DFT results

Crystal & Symmetry & System & Method & Result & expt. \\
\hline
SrSn$_{2}$Se$_{3}$ & P$\bar{3}$m1 & - & r2SCAN+rVV10 & heat of formation -1.04 eV/atom & - \\
Li$_{2}$TlGe & Fm$\bar{3}$m & - & r2SCAN & heat of formation -0.21 eV/atom & - \\
Cu$_{3}$Ga$_{3}$Se$_{4}$Br$_{4}$ & P$\bar{4}$ & - & r2SCAN & heat of formation -0.66 eV/atom & - \\
α-NaOH & Cmcm & - & G0W0 with the Bethe-Salpeter equation (from r2SCAN) & theoretical optical gap E$_{opt}$ from G_0W_0 plus the Bethe-Salpeter equation 5.62 eV; lowest G₀W₀-BSE excitation energy at Q = 0 5.62 eV; theoretical electron–hole binding energy counted in the optical gap E$_{opt}$ 1.26 eV & - \\
K$_{2}$CaSiO$_{4}$ & I$\bar{4}$ & - & LDA & magnetic moment per atom 0.00 Bohr magnetons per atom & - \\
Mg$_{2}$ScNbO$_{6}$ & R3 & - & r2SCAN+rVV10 & atomic volume 10.9 A^3/atom & - \\
CsNa$_{2}$Sb & Fm$\bar{3}$m & - & PBE & atomic volume 33.7 A^3/atom & - \\
Bi$_{2}$MnTe$_{4}$ & R$\bar{3}$m & - & r2SCAN+rVV10 & theoretical VBM–CBM gap 0.92 eV & band gap 0.17 eV (single crystal, 30 K, infrared interband onset) \\
Na$_{2}$CdZnP$_{2}$ & Pmmn & - & HSE06 & heat of formation -0.41 eV/atom & - \\
BeTiO$_{3}$ & R3c & - & r2SCAN & electronic part of the relative permittivity (ε$_{el}$) 5.51; lowest zone-centre optical mode frequency 137 cm^-1; ω$_{max}$(Γ) with LO–TO splitting 1050 cm^-1 & - \\
RhAuZn2 & P4/mmm & - & r2SCAN & twice the first moment of the Eliashberg function α²F(ω) in r2SCAN 37 meV²; r2SCAN logarithmically averaged phonon energy ħω_log 13.1 meV & - \\
Cd$_{4}$TlP$_{3}$ & P4/mmm & - & r2SCAN & atomic volume 24.5 A^3/atom & - \\
Rb3YF6 & Fm-3m & - & HSE06 & theoretical E$_{g}$^dir 7.93 eV & - \\
CaTiSiO$_{5}$ & C2/c & - & at 0 K, the Pockels tensor & largest linear electro-optic coefficient at constant strain 0.00 pm/V; maximum ratio of clamped n³r to the dielectric constant in the field direction 0.00 pm/V; clamped n³r along the optimal direction 0.0 pm/V & - \\
PdSeS & P2$_{1}$2$_{1}$2$_{1}$ & - & r2SCAN & heat of formation -0.33 eV/atom & - \\
Cs$_{4}$PtH$_{4}$ & I4/mmm & - & r2SCAN & wavenumber of the strongest IR band 414 cm^-1; integrated molar absorption coefficient of the strongest IR line 4683 km/mol per formula unit; total IR intensity per unit volume 37.37 km/mol per Å³; fraction of the total IR intensity in the strongest line 48 %; maximum zone-center phonon frequency without the nonanalytic correction 1963 cm^-1 & - \\
Na$_{3}$VO$_{4}$ & P$\bar{4}$2$_{1}$c & - & a learned potential, harmonic, on a structure that the potential relaxed and DFT didn't & minimum optical mode frequency at Γ from a machine-learning force field (MLFF, imaginary modes negative) -70 cm^-1; highest zone-centre mode wavenumber from an ML force field neglecting LO/TO splitting 857 cm^-1; lowest cell-doubling zone-boundary phonon frequency (MLIP, imaginary modes shown as negative) -48 cm^-1; largest imaginary phonon frequency from a machine-learning potential (given as negative, 0 if none) -70 cm^-1; highest phonon wavenumber calculated with a machine-learning force field 913 cm^-1 & - \\
Li$_{2}$BiInS$_{4}$ & C2/c & - & r2SCAN & ε(0) 64.4 & - \\
Ta4ReC5 & R3m & - & time-dependent LDA & energy of the dominant peak in the electron energy-loss spectrum from time-dependent DFT 26.4 eV & - \\
Ho2Sb3Te & P4mm & - & r2SCAN+rVV10 & mass per unit volume 8.34 g/cm3; signed distance to the hull of all other phases (positive above) 98 meV atom⁻¹; total density of states (TDOS) at E$_{F}$ 0.41 per eV per atom & - \\
Y$_{2}$MgCBr$_{4}$ & R$\bar{3}$m & - & r2SCAN+rVV10 & mass per unit volume 4.50 g/cm3; signed distance to the hull of all other phases (positive above) 1 meV atom⁻¹; cohesive energy E$_{c}$ 4.63 eV/atom & - \\
PtZn$_{4}$Tl$_{6}$S$_{4}$ & P3m1 & - & r2SCAN & heat of formation -0.44 eV/atom & - \\
CrSbO$_{4}$ & I4$_{1}$md & - & r2SCAN+U & largest atomic magnetic moment 2.41 μ_B; spontaneous magnetization 0.00 T; energy of the lowest non-ferromagnetic order relative to the ferromagnetic state -9 meV per magnetic atom & - \\
BaAu$_{2}$H & P$\bar{6}$m2 & - & r2SCAN & atomic volume 22.2 A^3/atom & - \\
RuOsGe$_{2}$Si & Pbcn & - & r2SCAN+rVV10 & atomic volume 14.7 A^3/atom & - \\
CaY2C6 & I4/mmm & wavelength: 532, thickness: 10 & PBEsol & b* value 79; C* (CIE L*C*h) 79; fraction of incident solar radiation absorbed by a flat surface 31 %; daylight transmittance at a film thickness of 10 nm 87 %; bandwidth of hyperbolic dispersion 0.08 eV; polarization-dependent reflectance difference (532 nm) 19 points & - \\
ReCuAl & P4/nmm & wavelength: 633, thickness: 10 & r2SCAN+rVV10, for the best-conducting or the mean polarisation & lowest plasmon energy ħω_p (highest-conductivity or averaged polarization) 23.52 eV & - \\
chalcopyrite ZnSiAs$_{2}$ & - & - & r2SCAN, of the electrons alone, at long wavelengths & birefringence magnitude 0.032; index of refraction (n) 3.310 & refractive index 3.1 (experimental value quoted from a compilation) \\
CoSc(BO$_{3}$)$_{2}$ & R32 & - & r2SCAN+rVV10 & magnetic moment per atom 0.00 Bohr magnetons per atom & - \\
monoclinic ZnCu$_{2}$B$_{2}$Se$_{5}$ & C2 & - & DD-r2SCANH with spin-orbit coupling & DD-r2SCANH minimum direct gap minus fundamental gap 0.03 eV & - \\
Ca(OH)F & Pmn2$_{1}$ & - & HSE06 & magnetic moment per atom 0.00 Bohr magnetons per atom & - \\
SrLa3Cd2 & P4/mmm & - & PBEsol & heat of formation -0.21 eV/atom & - \\